- In₂Ga₂Se₃Te [P3m1, no. 156], arsenic incorporated on the selenium sublattice (As_Se) (site 1 of 3), 1 out of 12: PBE+D3(BJ) a-axis length 4.002 Å, c lattice constant 16.02 Å, average distance from the impurity site to the 3 nearest atoms 2.593 Å, atomic volume change ΔΩ/Ω0 -0.880 %
- tetragonal BiOCl [P4/nmm]: MACE-MPA-0+D3(BJ) (machine-learned potential) volume 18.6 Å³/atom [measured: volume = 18.59 Å³/atom (diffraction)]
- CoAuSi₄ [R3̄m, no. 166], (112̄0) surface plane, d_slab = 3.9 Å: DFT-PBEsol density of states N(E) averaged over approximately EF ± 0.2 eV 0.509 states/eV per atom
- TiSb₂ [I4/mcm, no. 140], gallium incorporated on the antimony sublattice (Ga_Sb), 1 out of 16: DFT-PBEsol density of states N(E) averaged over approximately EF ± 0.4 eV 0.463 states/eV per atom
- Ga₂AlAs₃ [P3m1, no. 156], (112̄0) surface plane, d_slab = 6.1 Å: HSE06@PBE E_vac − E_CBM 4.58 eV
- zinc-blende CdS [F-43m], (110) surface, 12.5 Å film: DFT-PBE VBM depth below vacuum 5.99 eV [measured: CdS (phase not stated): ionisation energy = 6.7 eV (single crystal, (110) face, 1x1 surface)]
- TiCrH [Amm2, no. 38]: DFT-PBE calculated bandgap 0.00 eV
- Li₆SbAs [R3̄m, no. 166], (101̄0) surface plane, d_slab = 6.5 Å: vdW-DF-C09 VBM depth below vacuum 3.15 eV
- rock-salt LiCl [Fm3̄m, no. 225], (1 1 0) surface plane, d_slab = 14.3 Å: DFT-PBE VBM depth below vacuum 6.72 eV
- Nb₂AsP [Cm, no. 8], (0 1 0) surface plane, d_slab = 6.8 Å: DFT-PBE average nearest-neighbour interatomic distance 2.489 Å, distance between the top and bottom atomic planes of the slab 5.565 Å, shortest interatomic distance 2.408 Å
- K₂Se₃ [Cc, no. 9], arsenic incorporated on the selenium sublattice (As_Se) (5-fold site), 1 out of 18: DFT-PBEsol calculated electronic gap between occupied and empty levels 0.186 eV
- Ga₂Al₃As₄Sb [R3m, no. 160], (112̄0) surface plane, d_slab = 4.1 Å: PBE+D4 E_vac − E_CBM 3.74 eV
- 1T-HfS₂ [P3̄m1, no. 164], sheet, 4-layer stack: MS2 calculated bandgap 1.28 eV [measured: bulk HfS2 (1T octahedral layered, P-3m1): band gap = 1.96 eV]
- WS2 [P63/mmc], sheet, 2 layers: PBE+D3(BJ) E_vac − E_CBM 3.91 eV [measured: WS2 (R3m): electron affinity = 3.62 eV (film, 1 layer, inverse photoemission with UPS)]
- alpha-CdSO₄, (1 0 0) surface plane, d_slab = 6.5 Å: HSE06@PBE calculated smallest direct gap 5.205 eV
- Bi₂Sb₂Se₃Te₃ [Cm, no. 8], sheet, 2-layer stack: DFT-PBEsol calculated bandgap 0.37 eV